First-principles data

## Ti<sub>3</sub>Si<sub>3</sub>N<sub>8</sub> (space group P-6, no. 174)
PBE results
formation energy: -1.10 eV per atom

## ordered Si<sub>0.5</sub>Sn<sub>0.5</sub> (space group Fm-3m, no. 225)
r²SCAN results
formation energy: 0.44 eV per atom

## WMoN2 (space group P-3m1)
SevenNet-l3i5 (machine-learned potential) results
formation energy: -0.31 eV per atom

## CoFeC<sub>2</sub>O<sub>6</sub> (space group R-3, no. 148)
LDA results
formation energy: -1.39 eV per atom

## In2AlGaSb3As (space group Cm)
PBEsol+D3(BJ) results
remark: doubtful: it includes the strain energy of another functional's geometry
formation energy: -0.04 eV per atom

## ScB<sub>3</sub>N<sub>4</sub> (space group Amm2, no. 38)
rVV10 results
formation energy: -0.59 eV per atom

## TaPb<sub>2</sub>AlO<sub>6</sub> (space group Pmm2, no. 25)
MACE-MPA-0 (machine-learned potential) results
formation energy: -2.35 eV per atom

## Sn2CSi (space group P3m1)
PBE results
formation energy: 0.62 eV per atom

## AgInO (space group Cmme, no. 67)
LDA results
formation energy: -0.43 eV per atom

## InPd (space group R-3m, no. 166)
SevenNet-0 (machine-learned potential) results
formation energy: -0.43 eV per atom
measured: InPd (Pm-3m): formation enthalpy -122.8 kJ/mol (powder, 320 K, liquid-tin solution calorimetry)

## TlNiTi (space group P-62m, no. 189)
PBEsol results
formation energy: -0.09 eV per atom

## Hf<sub>2</sub>Si<sub>2</sub>PI (space group P4mm, no. 99)
r²SCAN+SOC results
remark: doubtful: it includes the strain energy of another functional's geometry
formation energy: -0.67 eV per atom

## Sn3Si5 (space group Pm)
PBE results
formation energy: 0.19 eV per atom

## BiSb (space group R3m, no. 160)
PBE+D3(BJ) results
formation energy: -0.01 eV per atom

## ZnCsAs<sub>3</sub>O<sub>6</sub> (space group R3, no. 146)
r²SCAN+D3(BJ) results
remark: doubtful: it includes the strain energy of another functional's geometry
formation energy: -1.40 eV per atom

## sodalite-type MgO
LDA results
formation energy: -2.82 eV per atom
measured: MgO (Fm-3m): formation enthalpy -3.117 eV/atom (298.15 K)